Calculations on Ni2P (space group I4/mcm) (at 8 GPa) with CHGNet 0.3.0 (machine-learned potential) (remark: doubtful: it relaxed to a cell whose proportions differ from the given one's by over 8%) yield a cell volume per atom of 10.6 Å³/atom. Experiment gives Ni2P (P-62m) at ambient pressure a volume of 11.17 Å³/atom (diffraction). Calculations on AgGe (space group Cmcm, No. 63) with DFT-LDA yield an electronic density of states near the Fermi level (within about 0.2 eV) of 0.354 states/eV per atom.